Calculated properties

HISS run on NiGa₅ intermetallic in I4/mcm, Mn on the Ni site, 1 in 4 (remark: doubtful) finished: DOS within ~0.4 eV of EF = 0.228 states/eV per atom
r2SCAN+rVV10 run on Ba3LaFe2O9 in P-3m1 finished: DOS within ~0.4 eV of EF = 0.146 states/eV per atom, spin polarization near the Fermi level = 83.56 %, largest local magnetic moment (spin contribution) = 2.980 Bohr magnetons
HSE06 run on copper tin bromide Cu₂SnBr₆, neutral Sn on the Cu site in a sheet, 36-atom cell, from the pure elements (remark: doubtful: it includes the strain energy of another functional's geometry) finished: defect formation energy = 0.31 eV
PBEsol run on cesium tin fluoride in Pnma (remark: doubtful: this method may have relaxed the cell to another structure than the given one) finished: atomic volume = 22.0 Å3/atom [lab value: CsSnF3 (P21/c): volume = 22.72 Å³/atom (296 K, diffraction)]
HSE06 run on Ag8In2Sn in C2/m, (110) surface, 8.1 Å film finished: electron work function = 4.09 eV
HSE06 run on HfPd₂Au₆ intermetallic, (100) film, about 12 Å thick (on the ordered crystal's own axes) finished: computed energy band gap = 0.00 eV
PBEsol run on uranium vanadium molybdenum oxide UVMoO₆ in Cm finished: mean interatomic distance between vanadium and its 6 nearest neighbouring atoms = 1.968 Å, mean interatomic distance between molybdenum and its 6 nearest neighbouring atoms = 1.996 Å
SevenNet-l3i5 (machine-learned potential) run on europium cadmium antimonide EuCd₂Sb₂ in P3̄m1, neutral Cd on the Eu site, 30-atom cell, from the pure elements finished: defect formation energy = 2.37 eV
r2SCAN+D3(BJ) run on gallium(III) sulfide in Cmc2₁ finished: computed direct gap Eg,dir = 2.167 eV [lab value: Ga2S3 (Cc): band gap = 3.2 eV]
PET-MAD-S 1.6 (machine-learned potential) run on AcNaPo₂ in R3̄m finished: elastic stiffness c44 = 10.90 GPa, Poisson's ratio (Voigt–Reuss–Hill average) = 0.265, polycrystalline P-wave velocity = 2.281 km s⁻¹, vt (polycrystal) = 1.290 km s⁻¹, ΘD (elastic) = 126.5 K
HSE06 run on WTiC2 in Pmm2, Zr substituting for Ti, 1 in 8 (remark: doubtful: the cell isn't fully relaxed) finished: DOS within ~0.4 eV of EF = 0.451 states/eV per atom
PBEsol run on ZnN6 in P1, neutral Cl interstitial, 28-atom cell, Zn-rich finished: defect formation energy = 1.00 eV
EV93 run on tantalum tungsten sulfide TaW₂S₆ in Cm, sheet, 2 layers finished: DOS within ~0.2 eV of EF = 0.318 states/eV per atom
r2SCAN+D3(BJ) run on hafnium tin selenide Hf₃SnSe₈ in P2/m, sheet, 2 layers finished: VBM depth below vacuum = 6.06 eV
SevenNet-l3i5 (machine-learned potential) run on perovskite YGaO3 in Pnma, S substituting for O (4-fold site), 1 in 24 finished: substitutional energy = 3.86 eV
HSE06 run on La6PtZn5 in Cmmm, (010) surface, 7.8 Å film finished: DOS within ~0.2 eV of EF = 0.804 states/eV per atom
sX-LDA run on MgSc₂Zr intermetallic in P4/mmm, W on the Zr site, 1 in 8 finished: DOS within ~0.4 eV of EF = 0.901 states/eV per atom
LDA run on lead telluride in P6₃/mmc, (112̄0) facet, 9.0 Å film finished: computed energy band gap = 0.68 eV [lab value: bulk PbTe (rock salt, Fm-3m): band gap = 0.19 eV (4 K, earlier experiment)]
HSEsol run on Pt₂Pd₈Bi intermetallic in C2/m, (100) facet, 6.9 Å film finished: electron work function = 5.33 eV
r2SCAN run on beryllium zinc sulfide BeZnS₂ in Pmc2₁ (remark: doubtful) finished: electron effective mass = 0.39 mₑ
PBEsol run on calcium yttrium palladium germanide CaYPd₅Ge₂ in P4/mmm, Al on the Ge site, 1 in 8 finished: DOS within ~0.4 eV of EF = 0.481 states/eV per atom
PBEsol run on Pt₁₂Ni₃Cu intermetallic in P4/mmm, Ag on the Pt site (site 3 of 5), 4.17% Ag finished: unit-cell parameter a = 3.827 Å, lattice parameter c = 15.37 Å, average distance from the dopant site to its 12 nearest neighbors = 2.719 Å, ΔV/V (per-atom volumes) = 0.254 %
vdW-DF-cx run on CaZn₂GaAl intermetallic in Imm2 finished: DOS within ~0.2 eV of EF = 0.354 states/eV per atom
PBEsol run on Rb4IrO4 in I4/m, (100) surface, 12.2 Å film (remark: not the ground state) finished: total magnetic moment per atom = 0.33 μB per atom
LDA run on RhNi intermetallic in I4₁/amd, (100) facet, 9.0 Å film (remark: doubtful: it includes the strain energy of another functional's geometry) finished: E_surf = 2.96 J/m²
r2SCAN+SOC run on Sc₈As₃Se₄ in C2/m, Sn on the As site (site 2 of 2), 1 in 6 (remark: doubtful: it includes the strain energy of another functional's geometry) finished: substitutional energy = 2.32 eV
r2SCAN+D3(BJ)-ATM run on ordered Hg₀.₅Zn₀.₅S in Pmc2₁ finished: electron effective mass = 0.12 mₑ
BLYP run on RhNiCu2 in C2/m, (010) surface, 3.8 Å film finished: total magnetic moment per atom = 0.29 μB per atom
HISS+SOC run on La₄CoBi₂ intermetallic in Cmmm finished: atomic volume = 30.8 Å3/atom
PBEsol run on ordered Mg₀.₅Hg₀.₅Te in Pmn2₁, (100) facet, 4.6 Å film finished: VBM depth below vacuum = 5.44 eV
PBEsol run on lead cobalt fluoride PbCo₂F₆ in P3̄1m, neutral Co self-interstitial, 27-atom cell, from the pure elements (remark: doubtful: two programs disagree under PBEsol) finished: defect formation energy = 3.09 eV
HSE06 run on SrTa3O6 in R3m, neutral Sr vacancy, 50-atom cell finished: DOS within ~0.4 eV of EF = 0.280 states/eV per atom